{"compound": "W4GeSi", "space_group": "I422", "method": "DFT-r2SCAN", "mean atomic volume [A^3/atom]": 14.8}
{"compound": "Si₃As₂P", "space_group": "Amm2", "method": "DFT-r2SCAN", "mean atomic volume [A^3/atom]": 25.2}
{"compound": "Mg2AlB2", "space_group": "P-6m2", "method": "DFT-r2SCAN", "mean atomic volume [A^3/atom]": 13.5}
{"compound": "Y2ScIr", "space_group": "P21/c", "method": "DFT-PBE", "mean atomic volume [A^3/atom]": 25.3}
{"compound": "RbScSiO₄", "space_group": "R3̄", "method": "DFT-r2SCAN", "mean atomic volume [A^3/atom]": 15.8}
{"compound": "Sr₂MgWO₆", "space_group": "P2₁/c", "method": "DFT-r2SCAN", "mean atomic volume [A^3/atom]": 12.4}
{"compound": "Li₃Ti₂B₆", "space_group": "P6̄m2", "method": "DFT-r2SCAN", "mean atomic volume [A^3/atom]": 10.8}
{"compound": "Fe₂(NH₃)₂S₃", "space_group": "R32", "method": "DFT-r2SCAN", "mean atomic volume [A^3/atom]": 14.8}
{"compound": "Sr2Pm4H2O7", "space_group": "C2/m", "method": "DFT-r2SCAN", "mean atomic volume [A^3/atom]": 15.8}
{"compound": "Cs₂CuO₂", "space_group": "I4/mmm", "method": "DFT-r2SCAN", "mean atomic volume [A^3/atom]": 26.2, "observed": "volume 23.03 Å³/atom (diffraction)"}
{"compound": "Lu₂Re₂Al", "space_group": "Cmmm", "method": "DFT-r2SCAN", "mean atomic volume [A^3/atom]": 19.9}
{"compound": "Mn₅O₈", "space_group": "R3̄", "method": "r2SCAN+U", "mean atomic volume [A^3/atom]": 10.7, "observed": "Mn5O8 (C2/m): volume 10.42 Å³/atom (diffraction)"}
{"compound": "K₂CaBeP₂", "space_group": "Ibam", "method": "DFT-r2SCAN", "mean atomic volume [A^3/atom]": 25.1}
{"compound": "CdSeO₄", "space_group": "Cmcm", "method": "DFT-r2SCAN", "mean atomic volume [A^3/atom]": 14.3}
{"compound": "Na₄Ba₃S₅", "space_group": "R3̄m", "method": "r2SCAN+rVV10", "mean atomic volume [A^3/atom]": 27.6}
{"compound": "Ti₇CrFe₈", "space_group": "Pm3̄m", "method": "DFT-PBEsol", "mean atomic volume [A^3/atom]": 12.2}
{"compound": "NaCrB₂O₅", "space_group": "P1̄", "method": "r2SCAN+U", "mean atomic volume [A^3/atom]": 10.2}
{"compound": "CaRu2P2", "space_group": "I4/mmm", "method": "DFT-r2SCAN", "mean atomic volume [A^3/atom]": 16.2}
{"compound": "NbO₂Cl", "space_group": "I4", "system": "NM calculation", "method": "r2SCAN+rVV10", "mean atomic volume [A^3/atom]": 19.8}
{"compound": "Sr2AsI", "space_group": "R-3m", "method": "DFT-r2SCAN", "mean atomic volume [A^3/atom]": 36.2}
{"compound": "YPd₂Si₂", "space_group": "P4/nmm", "method": "DFT-r2SCAN", "mean atomic volume [A^3/atom]": 17.1}
{"compound": "N2H2O7Br2", "space_group": "C2", "system": "no spin", "method": "r2SCAN+D4", "mean atomic volume [A^3/atom]": 16.8}
{"compound": "Ca₅Pt₂Cd", "space_group": "I4/mcm", "method": "DFT-r2SCAN", "mean atomic volume [A^3/atom]": 28.0}
{"compound": "U₂O₅", "space_group": "C2/m", "method": "r2SCAN+U", "mean atomic volume [A^3/atom]": 13.4, "observed": "U2O5 (Pnma): volume 16.04 Å³/atom (diffraction)"}